DFT results

Crystal  Symmetry  expt.  Theory  Remark  Formation energy [eV atom⁻¹]
CdZn₄STe₄  Imm2, no. 44  -  r2SCAN+rVV10  -  -0.6
Zr₂Ga  P6₃/mmc, no. 194  Zr2Ga (I4/mcm): formation enthalpy -160 kJ/mol (give or take 0.022, by direct synthesis calorimetry)  r2SCAN  -  -0.5
BiSb₃Te₄Br₄  Cm, no. 8  -  rVV10  -  -0.5
GaAl5NAs5  P3m1  -  HSE06  -  -0.5
BSF  Amm2  -  r2SCAN+D3(BJ)  -  -1.6
LaFe2Si  R-3m  -  rVV10  -  -0.3
ScNi₂Al  P6₃/mmc, no. 194  -  MACE-MPA-0 (machine-learned potential)  -  -0.6
Ti₃Mo₃PdAl  R3, no. 146  -  PET-MAD-S 1.6 (machine-learned potential)  -  -0.3
Pb₂SSe  I4₁/amd, no. 141  -  WC  -  -0.5
PbGe₂F₆  C2/m, no. 12  -  optB86b-vdW  doubtful: it includes the strain energy of another functional's geometry  -2.3
AlSiP  R3m  -  revTPSS  doubtful: it includes the strain energy of another functional's geometry  -0.3
Y₂Sc₂CSb₂  I4/mmm, no. 139  -  HSE06  doubtful: it includes the strain energy of another functional's geometry  -1.1